| crystal | space group | system | functional | remark | theoretical band gap [eV] | measured |
|---|---|---|---|---|---|---|
| orthorhombic LiHS | Pmc2₁ | - | hybrid DFT (HSE06) | - | 4.7 | - |
| orthorhombic YAuOS | Cmme | using the LaAuOS cell parameters | DFT (r2SCAN) | - | 1.0 | - |
| orthorhombic PtAg | Pmmn | - | hybrid DFT (HSE06) | - | 0.0 | - |
| trigonal Sc₂C | P3̄m1 | -0.75% isotropic strain within the (0001) plane | HSEsol | - | 0.0 | - |
| tetragonal RbZn₄As₃ | P4/mmm | +1% isotropic strain within the (001) plane | DFT (r2SCAN) | - | 0.2 | unstrained RbZn4As3 (P4/mmm): band gap = 0.58 eV (polycrystal, Arrhenius fit of intrinsic resistivity above 595 K) |
| CsRbAgAs | P21/m | on the lattice of CsRbAgSb | TASK | - | 2.1 | - |
| ZnGa2S2TeSe | P1 | +0.8% uniaxial strain along [001] | RS-DDH | - | 2.4 | - |
| tetragonal Zr₂TiMg₃ | P4/mmm | - | hybrid DFT (HSE06) | - | 0.0 | - |
| monoclinic C₄H₁₀ | P2₁/c | -2.4% isotropic strain within the (001) plane | MGGAC | - | 8.1 | - |
| rhombohedral Zr₅Cd₂C₃ | R3̄m | - | DFT (LDA) | - | 0.0 | - |
| orthorhombic LiH₂OCl | Pmma | - | DD-PBE0 | - | 8.8 | - |
| cubic NpAl₃ | Pm3̄m | uniaxial strain ∥ [110]: +3% | DFT (r2SCAN) | not the ground state | 0.0 | - |
| tetragonal Ti₅Ni₃ | P4/mmm | -2.4% isotropic strain within the (001) plane | DFT (r2SCAN) | - | 0.0 | - |
| hexagonal HgF | P6₃mc | - | DFT (LDA) | - | 0.0 | - |
| rhombohedral IrCo₄Al₂ | R3m | - | PBEsol+DMFT | - | 0.0 | - |
| rhombohedral MgMnIr₂ | R3̄m | - | hybrid DFT (HSE06) | - | 0.0 | - |
| monoclinic In₃GaAl₂As₆ | Cm | +1.2% isotropic strain within the (001) plane | r²SCANh | - | 1.2 | - |
| monoclinic Nb₂Se₃ | P2₁/m | - | optB88-vdW | - | 0.0 | band gap = 0 eV (a metal, no gap) |
| rhombohedral In₃Al₂N₂P₃ | R3m | -3% (0001) biaxial strain, out-of-plane dimension fixed | hybrid DFT (HSE06) | - | 0.0 | - |
| CrRu3Al2 | Cmmm | - | SOGGA11 | - | 0.0 | - |
| SrZnYTaO6 | F-43m | - | SCAN | - | 2.9 | - |
| monoclinic Sn₂ZnO₂Cl₂ | C2/m | - | hybrid DFT (HSE06) | - | 3.3 | - |
| monoclinic MoTa₂SnSe₈ | P2/m | - | DFT-PBEsol | - | 0.0 | - |
| tetragonal Ti₄FeRh | P4/mmm | - | DFT (r2SCAN) | - | 0.0 | - |